Computed values

| Crystal | Space group | Theory | Volume [Å³ per atom] | lab value |
|---|---|---|---|---|
| tetragonal CuO | P42/mmc | PBE | 11 | CuO (C2/c): volume 10.11 Å³/atom (diffraction) |
| cubic CsInF3 | Fm-3m | PBEsol+D3(BJ) | 20 | - |
| orthorhombic TiW2ReS8 | Pmm2 | PBE+D3(BJ) | 17 | - |
| orthorhombic ordered Zr0.5Ti0.5Si2 | Pmmn | LDA | 15 | - |